Computed values

r²SCAN run on orthorhombic Ga2S3 (Imm2, No. 44) finished: modulus of rigidity = 24.6 GPa, modulus of elasticity = 60.4 GPa, Poisson coefficient = 0.23, crystal density = 3.56 g/cm^3, bulk modulus of elasticity = 35.5 GPa, universal elastic anisotropy index = 1.4 [lab value: Ga2S3 (Cc): bulk modulus = 47 GPa (powder, high-pressure X-ray diffraction); Ga2S3 (β): density = 3.63 g/cm³ (300 K)]